First-principles data

| Crystal | Space group | System | experiment | Theory | Remark | Calculated band gap [eV] |
|---|---|---|---|---|---|---|
| Ti3W | Fm-3m | - | - | vdW-DF-cx | - | 0.00 |
| cubic diamond (C) | - | (111) slab, 12.3 Å layer with hydrogen surface passivation | bulk C (diamond, Fd-3m): band gap = 5.33 eV | HSE06 | - | 3.32 |
| SnPbSTe(11-20) surface | R3m, rhombohedral | 4.4 Å thick | - | PBE0@PBE | - | 2.42 |
| InGaAlP3 | P3m1 | (11-20) surface, 8.0 Å film | - | PBE0@PBE | - | 2.76 |
| ZrSSe | - | isolated sheet | - | HSE06 | - | 1.34 |
| defect chalcopyrite Ga2CdSe4 | I-4, tetragonal | - | band gap = 2.43 eV (single crystal, photoelectric measurements) | LDA | - | 1.27 |
| AgNi(11-20) surface | P-6m2, hexagonal | 4.0 Å thick | - | r2SCAN | - | 0.00 |
| ordered Mg0.5Zn0.5Se(11-20) surface | P3m1, trigonal | 6.2 Å thick | - | PBE+D3(BJ) | - | 2.78 |
| Nb2Ta2TiN5(100) surface | C2/m, monoclinic | 6.9 Å thick | - | PBEsol | - | 0.00 |
| PtPdTe4 | P21/c | (010) surface, 9.9 Å film | - | PBEsol | - | 0.00 |
| ordered In0.25Ga0.25Al0.5N | Pm, monoclinic | - | - | GW (G0W0 from PBE) | - | 2.64 |
| Au3LiRb2 | P-3m1, trigonal | - | - | HSEsol | - | 0.32 |
| 4H-SnS2 | P63mc | sheet, 4 layers | bulk SnS2 (4-layer polytype, P63mc): band gap = 2.22 eV (optical absorption) | GLLB-SC | - | 2.42 |
| CrTiC2(11-20) surface | R-3m, rhombohedral | 8.8 Å thick | - | r2SCAN | - | 0.00 |
| Fe2TaSc(110) surface | Fm-3m, cubic | 4.3 Å thick | - | r2SCAN | doubtful | 0.00 |
| MnP-type PtSi(010) surface | - | 7.3 Å thick | bulk PtSi (B31, Pnma): band gap = 0 eV (a metal, no gap) | LDA | - | 0.00 |